First-principles data

Calculations on Cd2SSe (P-4m2) (-1.6% biaxial strain in the (001) plane) with HSE06@PBE yield a theoretical Eg (direct) of 1.604 eV.
Calculations on rock-salt LaTe (Fm-3m, cubic) with DFT-PBEsol yield an average DOS within approximately ±0.2 eV of the Fermi level of 0.670 states/eV per atom, a mean carrier speed at the Fermi energy of 6.662 10⁵ m/s, a modulus of rigidity (Hill average) of 23.51 GPa, a Hill-averaged Young's modulus of 62.67 GPa, a second-order elastic constant C11 of 162.2 GPa and a second-order elastic constant C12 of 12.57 GPa.
With MS2, we obtain for tetragonal MgZn2O3 (magnesium zinc oxide) (I4/mmm, tetragonal) (-2.25% uniaxial strain along [001], other dimensions held) an elastic strain energy of 4.027 meV per atom and a longitudinal stress in uniaxial tension (+) or compression (−) of -7.096 GPa.
Calculations on ZnSe (zinc selenide) with DFT (LDA) yield a V/N of 21.6 A^3/atom. In the lab, ZnSe (F-43m) shows a volume of 22.76 Å³/atom (diffraction).
With DFT-r2SCAN, we obtain for tetragonal CsO2 (+2% biaxial strain in the (110) plane) a lattice parameter along the a axis of 4.400 angstrom, a unit cell dimension c of 7.385 angstrom, a crystallographic density Dx of 3.831 g/cm^3, a mean distance to the closest neighbouring atom of 1.896 angstrom, a minimum first-shell coordination distance d_min of O of 1.330 angstrom and a maximum first-shell O–neighbour separation r_max of 1.330 angstrom. Experiment gives unstrained CsO2 (C11a, I4/mmm) a density of 3.77 g/cm³. Experiment gives unstrained CsO2 (CaC2 type, I4/mmm) a = 6.29 Å (larger face-centred tetragonal cell).
Calculations on cubic Cu3OI (Pm-3m, cubic) with PBEsol+D3(BJ) yield a theoretical Eg of 0.00 eV.
With DFT-PBEsol, we obtain for rhombohedral NaYO2 (sodium yttrium oxide) (R-3m, rhombohedral) a B0 of 88 GPa.
Calculations on tetragonal intermetallic TiRu2Ta (P4/mmm, tetragonal) with DFT-r2SCAN yield a formation energy of -0.61 eV atom⁻¹.
Calculations on RbKTe (F-43m) with DFT-PBE yield a formation energy of -1.01 eV atom⁻¹.
With DFT-PBE, we obtain for CaAl2Si2-type BaCd2As2 (P-3m1, trigonal) a formation energy of -0.64 eV atom⁻¹.
With DFT-r2SCAN, we obtain for cubic Ba (Im-3m, cubic) (+2.4% uniaxial strain along [111], other dimensions held) an average DOS within approximately ±0.2 eV of the Fermi level of 1.261 states/eV per atom, a mean carrier speed at the Fermi energy of 3.782 10⁵ m/s, a direction-averaged Drude plasma frequency of 2.800 eV, a basal-plane Drude plasma energy ħω_p of 2.757 eV, a c-axis Drude plasma frequency of 2.886 eV and a directionally averaged resistivity–mean free path product of 26.67 10⁻¹⁶ Ω m².
Calculations on trigonal HfSiC2 (P3m1, trigonal) (-0.8% uniaxial strain along [1-100]) with DFT-PBE yield a conduction-band effective mass of 0.37 mₑ.